Formula & Space group & Case & Theory & Remark & E_form [eV/atom] & measured \\
\hline
TaHf₂S₄Se₂ & P3̄m1 & - & optB88-vdW & doubtful: it includes the strain energy of another functional's geometry & -1.50 & - \\
TiCrCN & P4/mmm & - & LAK & not the ground state & -0.85 & - \\
TaSnS₄ & - & free-standing 2D crystal & PBE & doubtful: it includes the strain energy of another functional's geometry & -0.69 & - \\
In3As2Sb & Imm2 & - & BLYP & - & -0.26 & - \\
Ga4PAs2Sb & Cm & - & PBE & - & -0.29 & - \\
VTi3Si8 & Pmm2 & - & PBEsol & - & -0.60 & - \\
Fe₃Co₃Ga₂C & P4mm & - & PBEsol & doubtful: it includes the strain energy of another functional's geometry & -0.13 & - \\
Y3AlN4 & Cmmm & Immm order with 42% unlike pairs & WC & doubtful: it includes the strain energy of another functional's geometry & -1.77 & - \\
quartz (SiO₂) & P3₂21 & - & PBEsol & - & -2.93 & formation enthalpy -910.94 kJ/mol (alpha quartz) \\
gamma-TiAl & P4/mmm & - & PBE & - & -0.42 & formation enthalpy -72.7 kJ/mol \\
Ti₃Mn₃InP & Amm2 & - & PET-OMat-S (machine-learned potential) & - & -0.26 & - \\
Ge₃HfNb₂O₉ & P4mm & - & r2SCAN & doubtful: it includes the strain energy of another functional's geometry & -2.07 & - \\